GGA-PBEsol predicts that SnTiO$_3$ (P2$_1$/m) has a V/N of 14.2 Å³ per atom.
DFT-LDA predicts that In$_2$SeBr$_2$Cl$_2$ (Fmmm) has a V/N of 28.4 Å³ per atom.
PET-MAD-S 1.6 (machine-learned potential) predicts that N$_2$H$_8$AtCl (F$\bar{4}$3m) (at 3 GPa) has a V/N of 10.8 Å³ per atom.
GGA-PBEsol gives Ba$_3$La$_3$YO$_9$ (R3) a V/N of 18.7 Å³ per atom.
DFT-LDA predicts that Sc2SeS (R3m) has a V/N of 17.8 Å³ per atom.
HISS gives CoAgTe$_4$ (P2/m) (at 0.5 GPa) a V/N of 25.4 Å³ per atom.
PET-MAD-S 1.6 (machine-learned potential) gives Zn3S2Te (P3m1) a V/N of 22.4 Å³ per atom.
GGA-PBEsol predicts that HfZrN2O (I4mm) (+0.5% uniaxial strain along [110]) has a V/N of 17.4 Å³ per atom.
GGA-PBEsol predicts that Cu2ZnGeS2Te2 (Fmm2) (external pressure of 4 GPa) has a V/N of 21.0 Å³ per atom.
PET-MAD-S 1.6 (machine-learned potential) gives Al$_7$AsSb$_6$ (R3m) a V/N of 28.6 Å³ per atom.
r2SCAN meta-GGA gives SnB$_2$ZrS$_3$O$_3$ (P1) a V/N of 18.0 Å³ per atom.
DFT-LDA gives BaAg$_2$GeS$_2$Te$_2$ (C2) a V/N of 25.8 Å³ per atom.
TM predicts that KLaHgBr$_6$ (P312) (at 1 GPa) has a V/N of 34.4 Å³ per atom.
When TiNi3 (P63/mmc) is measured, the volume is 11.67 Å³/atom (diffraction). DFT-LDA gives gamma′-TiNi$_3$ a V/N of 10.9 Å³ per atom.
Measurements on Li3NbO4 (C2/m) at ambient pressure find a volume of 9.39 Å³/atom (20 K, diffraction). r2SCAN meta-GGA predicts that trilithium niobate (Li$_3$NbO$_4$) (I4/mmm) (at 6 GPa) has a V/N of 8.5 Å³ per atom.
HSE06 hybrid DFT predicts that Sc$_2$GaAlN$_4$ (P4/mmm) (at 1.5 GPa) has a V/N of 10.2 Å³ per atom.